crystal	symmetry	system	expt.	functional	remark	result
tetragonal In₂NAs	P4̄m2, tetragonal	-	-	PBEsol	doubtful	density of states within about 0.4 eV of the Fermi level 0.153 states/eV per atom
rhombohedral Ti₂RuNiSi₂	R3̄m, rhombohedral	Ru_Si× center, calculated in a cell of 24 atoms	-	LDA	-	density of states within about 0.4 eV of the Fermi level 0.573 states/eV per atom
HfSn₃S₄Se₂Te₂	-	isolated sheet	-	PBE	-	density of states within about 0.4 eV of the Fermi level 0.253 states/eV per atom; energy of mixing from Sn2S2SeTe and Hf2S2SeTe as such sheets 14.62 meV/atom
(111) L12 MgAg₃ surface	-	4.7 Å thick	-	revPBE	doubtful	density of states within about 0.2 eV of the Fermi level 0.338 states/eV per atom
trigonal Al₃As₂Sb	P3m1, trigonal	Sn_As center (site 1 of 2), 1 out of 8	-	PET-OMat-S+D3(BJ) (machine-learned potential)	-	substitution energy 1.83 eV
orthorhombic sulphur	Cmmm, orthorhombic	-	S (native sulfur, Fddd): band gap 2.6 eV (approximate)	PBE+D3(BJ)	-	computed band gap 0.00 eV
(110) NaTl-type lithium aluminide surface	-	4.5 Å thick	-	PBE	-	work function 3.65 eV
tetragonal Pb₄SnS₃Te₂	I4mm, tetragonal	-	-	PBE	-	lowest optical phonon at the zone centre (negative if imaginary) -58.42 cm⁻¹
(110) tetragonal PtAu surface	P4/mmm, tetragonal	6.0 Å thick	-	EAM (force field)	-	surface energy 1.44 J/m²
cubic NaAg₃Li₄S₄	P4̄3m, cubic	-	-	PET-OMAD-S (machine-learned potential)	-	volume 17.6 Å³ per atom
(110) tetragonal BaSrO₂ surface	P4/mmm, tetragonal	5.4 Å thick	-	PBE	-	mean distance to the nearest neighbour 2.477 Å; distance between the film's outermost nuclei 2.881 Å; shortest distance between two atoms 2.358 Å
(0001) hcp cobalt surface	-	17.8 Å thick	-	PBE+D2	-	magnetic moment 1.60 μB per atom
(112̄0) rhombohedral CdSnPBi surface	R3m, rhombohedral	6.7 Å thick	-	PBE	-	mean distance to the nearest neighbour 2.628 Å; distance between the film's outermost nuclei 5.178 Å; shortest distance between two atoms 2.454 Å
tetragonal lithium zinc thiophosphate	I4̄, tetragonal	-	volume 20.96 Å³/atom (diffraction)	PBEsol	-	volume 20.8 Å³ per atom
TlAs	F-43m	(110) surface, 13.5 Å film	-	r2SCAN	doubtful: it includes the strain energy of another functional's geometry	surface energy 0.37 J/m²
BiSbSeTe2	P1	Mg substituting for Bi (next to 1 Se and 5 Te), 1 in 6	-	PBE+D3	doubtful: it includes the strain energy of another functional's geometry	substitution energy -0.98 eV
InN	F-43m	(110) surface, 7.1 Å film	-	r2SCAN	-	ionization energy 5.39 eV
tetragonal Ti₄CN₃	P4/mmm, tetragonal	N_C× center, vs. pure elements, 32 atoms/cell	-	PBEsol	-	formation energy -1.98 eV
TaTiSi₂	-	slab cut parallel to the (100) plane, about 10 Å thick, orientation given in the ordered crystal's axes, with zirconium in place of the outermost titanium	-	PBE+rVV10L	-	work function 3.96 eV
monoclinic Al₅GaAs₃I₃	Cm, monoclinic	-	-	LDA	doubtful: it includes the strain energy of another functional's geometry	energy of mixing from Ga2AsI and Al2AsI in the Cm structure -5.493 meV/atom
rhombohedral ZnGePAs	R3m, rhombohedral	-	-	LDA	-	density of states within about 0.4 eV of the Fermi level 0.237 states/eV per atom
tetragonal BaPbTi₂O₆	I4mm, tetragonal	-	-	MACE-MPA-0 (machine-learned potential)	-	volume 14.2 Å³ per atom
monoclinic Ga₃AlN₄	Cm, monoclinic	-	-	MACE-MPA-0 (machine-learned potential)	-	volume 11.4 Å³ per atom
trigonal Hf₂NbCN₂	P3m1, trigonal	V_Nb× center, calculated in a cell of 24 atoms	-	PBEsol	-	density of states within about 0.4 eV of the Fermi level 0.229 states/eV per atom